- LiClO4·3H2O (#186): r²SCAN+rVV10 (remark: without LO-TO splitting) ω_max(Γ) 3724 cm-1
- pyrite-type NiSe2 (#205): r²SCAN (remark: without LO-TO splitting) ω_max(Γ) 266 cm-1
- RuFeBa2O6 (#225): r²SCAN+U (remark: without LO-TO splitting) ω_max(Γ) 712 cm-1
- rock-salt CsBr (Fm-3m): r²SCAN+rVV10 (remark: without LO-TO splitting) ω_max(Γ) 81 cm-1; vs expt.: CsBr (Pm-3m): highest zone-centre phonon = 76.39 cm⁻¹ (measured phonon dispersion)
- ZnInGaTeSe3 (P1): r²SCAN+rVV10 (remark: without LO-TO splitting) ω_max(Γ) 241 cm-1
- Ga2Na2GeS6 (#43): r²SCAN (remark: without LO-TO splitting) ω_max(Γ) 414 cm-1
- Cd4MgSe5 (#160): r²SCAN+rVV10 (remark: without LO-TO splitting) ω_max(Γ) 304 cm-1
- SnZnSi4O10 (#130): r²SCAN (remark: has imaginary modes; without LO-TO splitting) ω_max(Γ) 1238 cm-1
- VKH2Cl8 (#2): r²SCAN+rVV10 (remark: without LO-TO splitting) ω_max(Γ) 2581 cm-1
- L10 PdFe (#123): r²SCAN (remark: without LO-TO splitting) ω_max(Γ) 247 cm-1
- Ca2MnSbO6 (P21/m): r²SCAN+U (remark: without LO-TO splitting) ω_max(Γ) 759 cm-1
- KAsF6 (#166): r²SCAN (remark: has imaginary modes; without LO-TO splitting) ω_max(Γ) 679 cm-1; vs expt.: KAsF6 (R-3): highest zone-centre phonon = 703 cm⁻¹ (powder, infrared absorption)
- SrCaB5O9Cl·H2O (P1): r²SCAN (remark: without LO-TO splitting) ω_max(Γ) 3492 cm-1
- hexagonal GdCl3: r²SCAN (remark: without LO-TO splitting) ω_max(Γ) 267 cm-1
- Sr3CdIrO6 (R-3c): r²SCAN (remark: without LO-TO splitting) ω_max(Γ) 610 cm-1
- SnPd2Mg (#225): r²SCAN (remark: without LO-TO splitting) ω_max(Γ) 242 cm-1